Formula	Symmetry	System	Theory	Remark	Result	observed
SiTe2 (silicon ditelluride)	Pa-3	-1.6% uniaxial strain along [111]	r2SCAN+rVV10	-	DOS within ~0.4 eV of EF 0.548 states/eV per atom	-
orthorhombic silicon disulfide	-	-	RS-DDH	doubtful: the result may owe much to the strain of another method's geometry	median of the optical transition energies 9.624 eV	-
Ru2AlLaO6	R3	-	SevenNet-0 (machine-learned potential)	-	bulk modulus B0 168 GPa	-
Ca2KCsP2	P4mm	-	LDA+SOC	-	lowest optical-branch frequency at the BZ center (negative for an imaginary mode) 52.01 cm⁻¹	-
Zr2SrBaO6	R3m	at 20 GPa	DFT (PBEsol)	doubtful: the cell's symmetry or starting geometry may have kept it from a lower structure	mean distance to the closest neighbouring atom 2.173 Å; d_min(Sr–first shell) 2.823 Å; maximum first-shell Sr–neighbour separation r_max 2.823 Å	-
TaZrAl4	F-43m	-	PET-OMAD-S (machine-learned potential)	-	modulus of rigidity (Hill average) 91.94 GPa; E_VRH 220.6 GPa; single-crystal elastic constant C11 251.8 GPa; single-crystal elastic constant C12 57.87 GPa; single-crystal elastic constant C44 88.72 GPa; Poisson's ratio (Hill) 0.200	-
NiSi2 (nickel disilicide)	Fm-3m	-	r2SCAN meta-GGA	-	cell volume per atom 13.0 Å³ per atom	volume 13.17 Å³/atom (diffraction)
V5CuCo4	P4/mmm	-	AM05	doubtful: it includes the strain energy of another functional's geometry	E_f -0.10 eV atom⁻¹	-
Pb5Se2Te3	Immm	-	PET-OMat-S (machine-learned potential)	-	cell volume per atom 33.2 Å³ per atom	-
PtRuW2	P4/mmm	-	DFT-LDA	-	cell volume per atom 14.5 Å³ per atom	-
ZrAg8	I4/mmm	-	EAM (force field)	-	lowest optical-branch frequency at the BZ center (negative for an imaginary mode) 83.11 cm⁻¹	-
PbCu8Ca4GeAs6	I-42m	-	DFT (PBEsol)	-	DOS within ~0.4 eV of EF 0.270 states/eV per atom	-
SnPb4Se3Te2	I4mm	+1% biaxial strain in the (001) plane	HSE06 hybrid DFT	-	strain along the (001) plane normal -0.269 %	-
AlPt2	Pmma	-	WC	-	DOS within ~0.4 eV of EF 0.250 states/eV per atom	-
AlCuOSe	P4/nmm	at 1 GPa	DFT-LDA	-	DOS within ~0.2 eV of EF 0.249 states/eV per atom	-
CoRhAs2	Pmc21	-	DFT (PBEsol)	-	DOS within ~0.2 eV of EF 0.496 states/eV per atom; modulus of rigidity (Hill average) 78.03 GPa; E_VRH 204.6 GPa; structural energy difference relative to the P21/m form 2.07 meV per atom; Poisson's ratio (Hill) 0.311; vL (polycrystal) 5.561 km/s	-
AuPS2	Pm	-	B3PW91	-	calculated VBM–CBM gap 1.89 eV	-
Pt2Co9Fe	P3m1	-	TM	-	DOS within ~0.4 eV of EF 0.893 states/eV per atom; spin polarization near EF -61.43 %; maximum site-projected spin moment 2.690 Bohr magnetons	-
Zn6HgS7	R3m	-	r2SCAN meta-GGA	-	me* 0.21 mₑ	-
CoCu7	Fm-3m	-	PBEsol+SOC	not the ground state	DOS within ~0.2 eV of EF 0.648 states/eV per atom; maximum site-projected spin moment 0.982 Bohr magnetons; maximum magnitude of the site-projected orbital moment 0.100 Bohr magnetons	-
Ca2Ni2O5	P4/mmm	-	r2SCAN meta-GGA	-	E_f -1.94 eV atom⁻¹	-
C8H6N2O2S4	P-1	at 1.5 GPa	r2SCAN+rVV10	-	calculated smallest direct gap 1.261 eV	-
CdCaOS	P63mc	+0.5% uniaxial strain along [0001]	DFT-LDA	-	hole effective mass mh* harmonically averaged over directions 0.486 mₑ	-
Cu2HgSnS4	I-42m	-1.5% uniaxial strain along [100]	r2SCAN meta-GGA	-	cell volume per atom 21.3 Å³ per atom	-
TlLaS2	R-3m	-	optB88-vdW	-	single-crystal elastic constant C13 30.50 GPa; single-crystal elastic constant C33 63.49 GPa; single-crystal elastic constant C44 24.83 GPa; Poisson's ratio (Hill) 0.279; vL (polycrystal) 3.626 km/s; vt (polycrystal) 2.009 km/s	-
Hg6Be2S5Se3	P3m1	-	PET-OMat-S+D3(BJ) (machine-learned potential)	without LO-TO splitting	highest Γ-point phonon frequency 625 cm⁻¹	-
SnSi4Ge5	Imm2	-	r2SCAN meta-GGA	-	me* 0.26 mₑ	-
Co3NiSi8	Cmmm	-0.8% biaxial strain in the (001) plane	PET-OMAD-S (machine-learned potential)	-	cell volume per atom 12.4 Å³ per atom	-
HgCr2O4 (mercury chromite)	I41/amd	-2% biaxial strain in the (100) plane	HISS	-	calculated smallest direct gap 3.928 eV; maximum site-projected spin moment 2.485 Bohr magnetons	HgCr2O4 (Fd-3m): ordered moment 1.74 μB (for Cr, assuming a single magnetic phase, at a low temperature, by neutron diffraction, on a polycrystal)
Pt5S8Se2	P-3m1	at 1 GPa	HSE06+D3	-	relative volume variation -4.529 %	-
η-Sn4Au	Ccce	-	DFT (PBEsol)	-	DOS within ~0.2 eV of EF 0.443 states/eV per atom	-
Mo2LaSi2C	P4/mmm	-	r2SCAN meta-GGA	-	E_f -0.54 eV atom⁻¹	-